Simulation summary

formula & symmetry & functional & bulk elastic modulus [GPa] & experiment \\
\hline
YAlSi & I41md & r2SCAN & 92 & - \\
Sc2Ti11Mo8Pt3B24 & #47 & r2SCAN & 252 & - \\
Rh3PdIn4 & #139 & r2SCAN & 162 & - \\
Lu3Si6N11 & #100 & r2SCAN & 149 & - \\
Cd2ScIn5O10F2 & #24 & r²SCAN+rVV10 & 154 & - \\
Ta2ReC2 & #139 & PBEsol & 327 & - \\
BiScTiO6 & #79 & r2SCAN & 90 & - \\
ScFe2Sn & #139 & r2SCAN & 104 & - \\
LaYN2 & #33 & r2SCAN & 99 & - \\
AgMo3O10 & #13 & r²SCAN+U & 44 & - \\
TaAg55Al8 & #123 & r2SCAN & 107 & - \\
BaPt4Sb6 & #148 & r²SCAN+rVV10 & 104 & - \\
LaCo2Al9 & #191 & r2SCAN & 85 & - \\
PrSiC6 & #191 & r²SCAN+rVV10 & 138 & - \\
chalcopyrite MgSnP2 & - & r2SCAN & 63 & - \\
rhombohedral Sb2Se3 & R-3m & r²SCAN+rVV10 & 36 & Sb2Se3 (Pnma): bulk modulus = 32.7 GPa (powder, pressure-volume equation of state) \\
Mg5Ag9 & #8 & r2SCAN & 80 & - \\
CdTeO4 (cadmium tellurate) & #60 & r2SCAN & 115 & - \\
Y2Mn3Te3O18 & R32 & r²SCAN+rVV10 & 128 & - \\
LiPt3Si6 & #71 & r2SCAN & 154 & - \\
CdMn3Te4 & #215 & r²SCAN+rVV10 & 42 & - \\
Zn3V2O8 & P4332 & r2SCAN & 124 & Zn3V2O8 (kagome staircase): bulk modulus = 120 GPa (powder, 298 K, XRD compression) \\
AgGa(CO3)2 & #148 & r²SCAN+rVV10 & 101 & - \\
YInS2 & #194 & r²SCAN+rVV10 & 48 & - \\
Bi3ScS6 & #14 & r²SCAN+rVV10 & 63 & - \\
InHf4S8 & #164 & r2SCAN & 27 & - \\
La3Ga5SiO14 (lanthanum gallium silicate) & #143 & r2SCAN & 96 & - \\
CsLi4BaSrLaAl12N16 & #82 & r2SCAN & 136 & - \\
BeAl2SiO6 & #53 & r2SCAN & 220 & - \\
Li2CdAs4O12 & #148 & r²SCAN+rVV10 & 128 & - \\
Y23HfTaMo3O48 & #1 & r2SCAN & 159 & - \\
IrN4F2 & #88 & r²SCAN+rVV10 & 15 & - \\